compound; space group; system; method; remark; result; observed
ordered Ta₀.₅Nb₀.₅WMo; Amm2; -; SevenNet-0 (machine-learned potential); -; bulk modulus 237 GPa; -
bcc elemental iron; Im3̄m; -; DFT-PBEsol; -; magnetic moment 2.16 μ_B/atom; saturation moment per atom 2.218 μB
alpha-thorium orthosilicate; -; -; MACE-MPA-0 (machine-learned potential); -; mean atomic volume 13.8 Å³/atom; volume 13.39 Å³/atom (diffraction)
ordered HfS₁.₅Se₀.₅; P3m1; P dopant on a S site (site 3 of 3), 1 in 12; r2SCAN+D3(BJ); doubtful; theoretical largest energy gap near the Fermi level 0.458 eV; -
ordered GaAs₀.₅Sb₀.₅; P3m1; neutral Ga interstitial, 36-atom cell, from the pure elements; PET-OMat-S (machine-learned potential); -; ΔEf 1.17 eV; -
rock-salt hafnium monocarbide (001); Fm3̄m; 11.6 Å film; RPBE; -; work function Φ 3.74 eV; HfC (Fm-3m): work function 3.47 eV (298 K)
AuFeSe₂ (112̄0); R3m; 4.1 Å film; SevenNet-0 (machine-learned potential); -; surface energy 0.13 J/m2; -
Sr2CuO2I2; I4/mmm; sheet, 1 layer; DFT (LDA); doubtful; electronic density of states near the Fermi level (within about 0.2 eV) 0.173 states/eV per atom; -
CIn₂S; R3m; -; PET-OMat-S (machine-learned potential); without LO-TO splitting; highest Γ-point phonon frequency 508 cm^-1; -
ordered Cd₀.₆Hg₀.₄S; R3m; neutral S antisite on the Hg site (site 1 of 2), 30-atom cell; DFT-HSE06; -; "theoretical largest energy gap near the Fermi level 1.347 eV; theoretical ε(lowest unoccupied) − ε(highest occupied) 1.347 eV"; -
ordered ZnS₀.₇₅Se₀.₂₅; P3m1; neutral Zn vacancy (site 4 of 4), 32-atom cell, from the pure elements; DFT-PBEsol; -; ΔEf 3.17 eV; -
CoIr; P4/nmm; -; DFT-PBE; -; "a-axis lattice constant 2.700 Å; c 14.09 Å"; -